According to r2SCAN, CaLaZn (space group I4mm, No. 107) has a d_NN(Ca–Zn) of 3.17 Å and a d_NN(La–Zn) of 3.18 Å. According to r2SCAN, Pd2InGa (space group P63/mmc) has a ΔE_f of -0.6 eV per atom. At the r2SCAN level, RbNaMgP2O7 (space group Pna21, No. 33) shows a V/N of 15 Å3/atom. Measurements on it find a volume of 15.06 Å³/atom (298 K, diffraction). According to r2SCAN, BaCuSn2 (space group Cmcm, No. 63) has an unscreened Drude plasma energy of 4.16 eV, a minimum Drude plasma frequency over polarization directions of 2.66 eV, an energy of the lowest plasmon mode of 11.37 eV, a solar absorptance at zero transmittance of 47 %, a visible light transmittance of a 10 nm film of 31 % and a width of the hyperbolic region of 0.00 eV. At the r²SCAN+U+rVV10 level, KCrBrCl2 (space group P4/mmm) shows a Cl 3p PDOS per atom integrated over occupied states of 5.6 and a barycentre of the filled part of the Cl 3p band referenced to the Fermi energy of -4.32 eV. At the r²SCAN+rVV10 level, TaNi2Se2S (space group P21/m, No. 11) shows a zz component of the Ta electric-field-gradient tensor in its principal axis system of -16.3 ×10²¹ V/m², a tantalum electric field gradient (EFG) asymmetry parameter of 0.16, a magnitude of C_Q(Ta) of 1253 MHz, a highest nuclear quadrupole resonance frequency of tantalum of 268 MHz, a zz component of the S electric-field-gradient tensor in its principal axis system of -7.46 ×10²¹ V/m² and a sulfur electric field gradient (EFG) asymmetry parameter of 0.52. At the r2SCAN level, Sc6As2SeS3 (space group C2/m, No. 12) shows a Se 4p PDOS per atom integrated over occupied states of 4.8, a barycentre of the filled part of the Se 4p band referenced to the Fermi energy of -4.90 eV, a S 3p PDOS per atom integrated over occupied states of 4.8 and a barycentre of the filled part of the S 3p band referenced to the Fermi energy of -5.59 eV. At the r2SCAN level, ThCd3 (space group P63/mmc, No. 194) shows a width of the hyperbolic region of 0.00 eV and an avg. Im ε_inter for λ from 800 to 2500 nm of 45. According to r²SCAN+rVV10, C8H14CaN4O8S2 (space group P-1, No. 2) has a C 2p PDOS per atom integrated over occupied states of 2.3, a centroid of the occupied C 2p PDOS (E_VBM = 0) of -6.00 eV, an O 2p PDOS per atom integrated over occupied states of 4.9, a centroid of the occupied O 2p PDOS (E_VBM = 0) of -4.17 eV, a N 2p PDOS per atom integrated over occupied states of 3.7 and a centroid of the occupied N 2p PDOS (E_VBM = 0) of -6.78 eV. At the r2SCAN level, TiFe2B4 (space group Immm, No. 71) shows a net magnetization of 0.6 μB per atom. According to r2SCAN, Rb3KMo2O8 (space group P-3m1, No. 164) has a d_NN(Mo–O) of 1.75 Å, a d_NN(K–O) of 2.64 Å and a d_NN(Rb–O) of 2.68 Å. At the r2SCAN level, Ta3V3Ir2 (space group Pmm2, No. 25) shows a nearest-neighbour V–V distance of 2.45 Å, a d_NN(Ta–V) of 2.46 Å, a nearest-neighbour Ta–Ta distance of 2.52 Å, a d_NN(Ta–Ir) of 2.74 Å and a d_NN(V–Ir) of 2.74 Å. At the r2SCAN level, ScIr2Al (space group Fm-3m, No. 225) shows an electronic density of states at the Fermi level N(E_F) of 0.055 per eV per atom. At the r²SCAN with spin–orbit coupling level, HfSnTe3 (space group Pnma) shows a SOC-induced valence-band spin splitting of 0.00 meV, a valence-band spin-splitting coefficient α of 0.00 eV Å, an energy separation of the spin-split conduction bands of 0.00 meV and a conduction-band spin-splitting coefficient α of 0.00 eV Å. At the r²SCAN+rVV10 level, C14H12B2F8N2O2 (space group P21/c) shows an O 2p PDOS per atom integrated over occupied states of 4.5, a centroid of the occupied O 2p PDOS (E_VBM = 0) of -2.79 eV, a N 2p PDOS per atom integrated over occupied states of 3.0, a centroid of the occupied N 2p PDOS (E_VBM = 0) of -5.99 eV, a F 2p PDOS per atom integrated over occupied states of 5.6 and a centroid of the occupied F 2p PDOS (E_VBM = 0) of -2.89 eV. At the r²SCAN+rVV10 level, AgBrCl2 (space group R-3m, No. 166) shows an average Bader volume per Ag atom of 19.0 Å3, an average Bader volume per Br atom of 34.3 Å3 and an average Bader volume per Cl atom of 26.4 Å3. According to r²SCAN+rVV10, In2NpBr6 (space group P21/c, No. 14) has a CBM effective mass of 19.00 m0. According to r2SCAN, CsPuSnF6 (space group P1) has a distance to the convex hull of 100 meV atom⁻¹, a crystal binding energy relative to isolated atoms of 4.66 eV per atom, a volumetric mass density of 5.58 g/cc and a heat of formation with spin-orbit effects included of -3.253 eV per atom. According to r2SCAN, LaRhPdIn (space group P-3m1) has a La 5d PDOS per atom integrated over occupied states of 2.0, a barycentre of the filled part of the La 5d band referenced to the Fermi energy of -2.36 eV, a La 4f PDOS per atom integrated over occupied states of 0.2, a barycentre of the filled part of the La 4f band referenced to the Fermi energy of -1.90 eV, a Rh 4d PDOS per atom integrated over occupied states of 8.4 and a barycentre of the filled part of the Rh 4d band referenced to the Fermi energy of -2.00 eV. According to r2SCAN, La3PtAg (space group C2/m) has a mean net atomic charge of La from Bader analysis of 1.01 e, a mean net atomic charge of Pt from Bader analysis of -1.91 e and a mean net atomic charge of Ag from Bader analysis of -1.12 e. According to HSE06, C42H24N4 (space group P-1, No. 2) has a calculated energy band gap of 0.8 eV. According to r2SCAN, Ta(PO4)2 (space group Pnma, No. 62) has a saturation magnetisation μ_0M_s of 0.077 T. At the r2SCAN level, La2MgGa7 (space group P-4m2, No. 115) shows a colour parameter L* of 82, a CIELAB a* of 0.00, a color parameter b* of -1 and a chroma C* of 1. At the HSE06 level, C5H10ClN3 (space group P21/c, No. 14) shows a calculated energy band gap of 5.5 eV. According to r²SCAN shifted to the HSE06 gap, PtF4 (space group Fdd2) has a static refractive index n(0) of 1.90, a high-frequency relative permittivity of 3.59, a n at 589 nm of 1.97, a static electronic birefringence of 0.092, an optical anisotropy Δn (589 nm) of 0.121 and an Abbe's number of 15. At the r2SCAN level, Ge2SiO6 (space group Ibam) shows a CBM effective mass of 0.51 m0. At the r2SCAN level, Fe5Ni (space group Cmmm, No. 65) shows an electronic density of states at the Fermi level N(E_F) of 0.52 per eV per atom. At the r2SCAN level, BaBiF6 (space group R-3m) shows an average Bader volume per Ba atom of 23.9 Å3, an average Bader volume per Bi atom of 15.0 Å3 and an average Bader volume per F atom of 15.4 Å3. At the r2SCAN level, HfNi12Ga3 (space group P4/mmm) shows a zz component of the Hf electric-field-gradient tensor in its principal axis system of 2.06 ×10²¹ V/m², a hafnium electric field gradient (EFG) asymmetry parameter of 0.00, a magnitude of C_Q(Hf) of 168 MHz and a highest nuclear quadrupole resonance frequency of hafnium of 36.0 MHz. According to r2SCAN, Na2MgPt2O6 (space group C2/m, No. 12) has an atomization energy per atom with SOC of 4.34 eV per atom. At the r2SCAN level, Li2SnF6 (space group P42/mnm, No. 136) shows a zz component of the Li electric-field-gradient tensor in its principal axis system of -0.045 ×10²¹ V/m², a lithium electric field gradient (EFG) asymmetry parameter of 0.89, a magnitude of C_Q(Li) of 0.043 MHz, a highest nuclear quadrupole resonance frequency of lithium of 0.024 MHz, a zz component of the Sn electric-field-gradient tensor in its principal axis system of -4.26 ×10²¹ V/m² and a tin electric field gradient (EFG) asymmetry parameter of 0.43. According to r²SCAN shifted to the HSE06 gap, K2BeO2 (space group P21/c, No. 14) has a direct absorption edge (α = 1 μm⁻¹) of 5.07 eV, a calculated optical absorption onset relative to E_g of 0.44 eV, a direct absorption edge (α = 10 μm⁻¹) of 6.72 eV, an α_direct at λ = 589 nm of 0.00 per μm and an ideal solar conversion efficiency of a 0.5 micron thick PV cell without phonon-assisted absorption of 0.0 %.